Calculated properties

compound	symmetry	system	theory	remark	result	measured
AlAgSSe	R3m, #160	+1.5% equibiaxial strain in (0001)	DFT-PBEsol	without LO-TO splitting	highest phonon wavenumber at q = 0 (without LO–TO splitting) 509 cm^-1	-
baddeleyite-type HfO2	-	-	optB86b-vdW	-	calculated minimum vertical band gap 4.006 eV	smallest direct gap 5.61 eV (monoclinic, powder, 300 K, diffuse reflectance)
Mo3TaS6Se2	Pm, #6	-1% equibiaxial strain in (001)	PBE+D3(BJ)	doubtful	density of electronic states g(E) within roughly 0.4 eV on either side of the Fermi level 0.265 states/eV per atom	-
α-MnTe	-	+1.6% equibiaxial strain in (0001)	SCAN	-	maximum site-projected spin moment 4.154 Bohr magnetons	unstrained MnTe (NiAs type, P63/mmc): ordered moment 5 μB (for Mn)
AlGaNP	P3m1, #156	+2.4% uniaxial deformation along [11-20]	DFT (LDA)	-	mean atomic volume 15.2 A^3/atom	-
Mo4SSe7	P3m1, #156	-0.5% equibiaxial strain in (0001)	PBE+D3(BJ)	-	reciprocal of the direction-averaged inverse hole effective mass 1.155 m_0; E(ε) − E(0) 0.785 meV per atom; direction-averaged in-plane stress σ_ip (positive for tension) -1.162 GPa	-
rock-salt LuS	-	-	RPBE	-	density of electronic states g(E) within roughly 0.2 eV on either side of the Fermi level 0.439 states/eV per atom; mean magnitude of the group velocity on the Fermi surface 8.773 10⁵ m/s	-
Zn2Cd3S3Se2	Cm, #8	+2.25% [001] uniaxial strain, lateral dimensions fixed	DFT-PBEsol	-	reciprocal of the direction-averaged inverse hole effective mass 0.242 m_0; E(ε) − E(0) 3.493 meV per atom; σ_uniaxial (tensile > 0) 2.352 GPa	-
MnAgAs	P4/nmm, #129	-	r²SCAN+rVV10	-	calculated E_g 0.00 eV	-
BiMn2Br	P3m1, #156	-	PBE+U	-	net spin moment 0.00 μB/atom	-
anti-CdCl2-type Cs2O	-	-1.5% equibiaxial strain in (0001)	DFT-r2SCAN	-	electron effective mass 0.39 m_0	-
Li3N	P6/mmm, #191	+1% equibiaxial strain in (0001)	SevenNet-l3i5+D3(BJ) (machine-learned potential)	-	mean atomic volume 10.8 A^3/atom	unstrained Li3N (P6/mmm): volume 11.36 Å³/atom (diffraction)
CuPt-ordered GaInSb2	-	-0.8% equibiaxial strain in (0001)	DFT-PBE	-	perpendicular strain ε_⊥ along the (0001) normal 0.412 %	-
AlBP2	P3m1, #156	-	DFT (LDA)	-	lowest optical phonon frequency at Γ (imaginary shown as negative) 127.6 cm^-1	-
ZrSiC2	P3m1, #156	(0001) plane strained biaxially by +2%, remaining dimensions unchanged	MACE-MPA-0 (machine-learned potential)	-	lowest optical phonon frequency at Γ (imaginary shown as negative) 47.75 cm^-1	-
CuAsF4	Cmmm, #65	at 8 gigapascals	DFT-PBE	-	net spin moment 0.00 μB/atom	-
Mg2PBr	R3m	-1% biaxial strain in the (11-20) plane	DFT-PBE	doubtful	reciprocal of the direction-averaged inverse hole effective mass 0.372 m_0	-
Al2PAs	P3m1, #156	-0.75% equibiaxial strain in (0001)	GFN1-xTB (tight binding)	-	mean atomic volume 21.3 A^3/atom	-
Zn4CdMg3O8	Pm, #6	-	HSE06@PBE	-	calculated E_g 2.84 eV	-
CuAgBr2	R-3m, #166	using the AgCuCl2 cell parameters	DFT-PBEsol	-	calculated minimum vertical band gap 0.389 eV	-
SbBN2	Cm	-	r²SCAN+rVV10	doubtful: it includes the strain energy of another functional's geometry	formation energy from the elements -0.07 eV per atom	-
Cd3AgRu3Co	P4mm, #99	-	DFT-PBE	-	D_calc 10.03 g/cm^3; average nearest-neighbor distance 2.702 Å; unit-cell edge length a 4.025 Å; unit-cell edge length c 8.245 Å; ⟨d⟩ from the Ru site to its 12 NNs 2.785 Å	-
AlBCSe	P3m1	-	rVV10	-	density of electronic states g(E) within roughly 0.2 eV on either side of the Fermi level 0.284 states/eV per atom; mean magnitude of the group velocity on the Fermi surface 9.108 10⁵ m/s	-
Si3C2Ge	P3m1	at 6 GPa	PET-OMAD-S (machine-learned potential)	-	mean atomic volume 12.5 A^3/atom	-
CuPtW6	Pm-3, #200	-	EAM (force field)	without LO-TO splitting	highest phonon wavenumber at q = 0 (without LO–TO splitting) 292 cm^-1	-
InGa2Al2Sb5	Imm2	+1% biaxial strain in the (100) plane	PBE+D3(BJ)	-	E(ε) − E(0) 1.944 meV per atom; direction-averaged in-plane stress σ_ip (positive for tension) 1.026 GPa	-
Pb4S3Se	R-3m, #166	-0.8% uniaxial deformation along [0001]	DFT-PBE	-	mean atomic volume 27.7 A^3/atom	-
YLaS3	P3m1, #156	+0.5% uniaxial deformation along [11-20]	HSE06@PBE	-	calculated minimum vertical band gap 3.125 eV	unstrained YLaS3 (P21/m): band gap 2.0 eV (at an unstated temperature)
GaAlSc2O6	R3, #146	-1.2% equibiaxial strain in (0001)	GLLB-SC	-	calculated E_g 8.02 eV	-
Ge2Sb2S5	Cm, #8	-	DFT-PBEsol	-	formation energy from the elements -0.25 eV per atom	-
TiZrHfN3	Imm2, #44	-	DFT-PBEsol	-	formation energy from the elements -1.93 eV per atom	-
MoSeO4	P2/m, #10	at 7.5 gigapascals	DFT-PBE	-	density of electronic states g(E) within roughly 0.4 eV on either side of the Fermi level 0.365 states/eV per atom; maximum site-projected spin moment 0.782 Bohr magnetons	-